First-principles data

1. SrRu2BGe2 [P4/mmm, No. 123], potassium-on-strontium substitution (K_Sr), 1 of 4 replaced: r²SCAN+SOC (remark: doubtful: it includes the strain energy of another functional's geometry) substitution energy 1.5 eV
2. Fe2Si [P-3m1], (11-20) surface, 3.9 Å film: SOGGA work function Φ 4.8 eV
3. zinc-blende InAs [F-43m], Nb substituting for In, 12.5% Nb: PBEsol theoretical widest band gap in the vicinity of the Fermi level 0.210 eV [expt.: undoped InAs (zinc blende, F-43m): band gap = 0.36 eV]
4. (001)-oriented Sc5ZrRu6 surface [Immm, No. 71], 20.2 Å thin film: BEEF-vdW work function Φ 4.2 eV
5. CdPo [F-43m, No. 216], neutral cadmium on the polonium site (Cd_Po), supercell of 32 atoms, under cadmium-rich conditions: r2SCAN E_form 2.2 eV
6. Ru3CuAl4 [Pmmm], neutral Cu vacancy, 32-atom cell, from the pure elements: optPBE-vdW (remark: doubtful: it includes the strain energy of another functional's geometry) E_form 0.8 eV
7. TiRh2Al [I4/mmm, No. 139]: PBEsol elastic constant C13 173.8 GPa, elastic constant C33 296.4 GPa, elastic constant C44 110.0 GPa, isotropic Poisson ratio (VRH) 0.303, polycrystalline longitudinal sound velocity 6.420 km s⁻¹, aggregate shear-wave velocity V_S 3.415 km s⁻¹
8. Sn3Se3S [P2_1/m, No. 11], isolated sheet, 1-layer: rVV10 E_vac − E_VBM 5.1 eV
9. Ir3Cu4Al3 [P-1, No. 2]: optB88-vdW D(E) averaged from about 0.4 eV below to about 0.4 eV above E_F 0.474 states/eV per atom
10. Ag8As [I4/mmm, No. 139], gold-on-silver substitution (Au_Ag) (next to 10 Ag and 2 As), 1 of 24 replaced: r2SCAN substitution energy -0.1 eV
11. (010)-oriented Y5HfP6 surface [C2/m, No. 12], 5.9 Å thin film: HSE06 (remark: doubtful) work function Φ 3.3 eV
12. LaPt4Zn6 [P-6m2], neutral Zn vacancy (12-fold site), 33-atom cell, from the pure elements: r²SCAN+SOC (remark: doubtful: it includes the strain energy of another functional's geometry) E_form 1.7 eV
13. (100)-oriented Sr2Pt2Sn surface [C2/c, No. 15], 9.8 Å thin film: PBEsol work function Φ 2.8 eV
14. Pd13Ni2 [P-1], (010) surface, 12.6 Å film: MEAM (force field) surface formation energy 1.7 J/m^2
15. U2Ni2Sn [P4/mbm, No. 127]: BEEF-vdW theoretical bandgap energy 0.0 eV [expt.: band gap = 0 eV (a metal, no gap)]
16. Sc3Ru2Au [P4/mmm, No. 123], neutral interstitial carbon atom (C_i), 24-atom cell, chemical potentials of the pure elements: r2SCAN E_form 0.6 eV
17. (100)-oriented Ti2Bi surface [I4/mmm, No. 139], 6.1 Å thin film: PBEsol D(E) averaged from about 0.2 eV below to about 0.2 eV above E_F 1.687 states/eV per atom
18. SiBiTe3, isolated sheet: r2SCAN conduction band minimum below the vacuum level 3.9 eV
19. PuCu2Si2 [I4/mmm, No. 139], nickel-on-copper substitution (Ni_Cu), 1 of 10 replaced: PBEsol (remark: not the ground state) a 3.938 Å, unit cell dimension c 9.836 Å, average bond length at the dopant site (4 nearest neighbors) 2.302 Å, change in average atomic volume -0.523 %
20. SrScAs [P4/nmm, No. 129]: HSE06 theoretical bandgap energy 0.0 eV
21. Sr2Ni4GaGe [P2_1/m, No. 11]: PBEsol volume 19 Å³ per atom
22. BaPd6Si4 [P-6m2, No. 187], indium-on-silicon substitution (In_Si) (8-fold site), 1 of 12 replaced: r2SCAN D(E) averaged from about 0.4 eV below to about 0.4 eV above E_F 0.385 states/eV per atom
23. CsI2Br [Pnma], (001) surface, 14.5 Å film: HSE06 average nearest-neighbor distance 3.033 Å, separation of the film's two opposite outermost atomic planes 14.86 Å, min. internuclear distance 2.754 Å
24. Co2Pd3 [R-3m, No. 166]: SevenNet-l3i5 (machine-learned potential) E_f 0.0 eV/atom
25. Ga3Al2P4Sb [C2, No. 5]: PBEsol volume 22 Å³ per atom
26. Fe4Pt4Ni [I4/mmm], (100) surface, 8.1 Å film: LDA (remark: doubtful: it includes the strain energy of another functional's geometry) surface formation energy 3.0 J/m^2
27. Zr2Co12GaSi6 [Pm, No. 6], well-separated dopants: HSE06 (remark: doubtful: it includes the strain energy of another functional's geometry) pair binding energy (negative = bound) 0.734 eV
28. VNi7 [Fm-3m, No. 225], neutral vanadium on the nickel site (next to 12 Ni), 32-site supercell: SOGGA D(E) averaged from about 0.4 eV below to about 0.4 eV above E_F 1.256 states/eV per atom, near-E_F spin polarization -9.39 %, total spin moment m_s of the cell 2.394 Bohr magnetons, largest single-site spin moment (m_max) 0.384 Bohr magnetons
29. SnSb2Te4 [R-3m, No. 166], bismuth-on-tin substitution (Bi_Sn), 1 of 4 replaced: r²SCAN+rVV10 theoretical widest band gap in the vicinity of the Fermi level 0.255 eV, theoretical highest occupied to lowest unoccupied eigenvalue gap 0.000 eV
30. Cu5Pd3Sn3 [Cm, No. 8]: r2SCAN volume 15 Å³ per atom
31. Rh3CuAl2 [P4/mmm, No. 123], silicon-on-aluminum substitution (Si_Al), 1 of 8 replaced: HSE06 substitution energy 0.1 eV
32. HfZr2TiS8 [P-3m1, No. 164], arsenic-on-sulfur substitution (As_S) (site 1 of 4), 1 of 24 replaced: HSE06+D3(BJ) theoretical widest band gap in the vicinity of the Fermi level 0.683 eV, theoretical highest occupied to lowest unoccupied eigenvalue gap 0.000 eV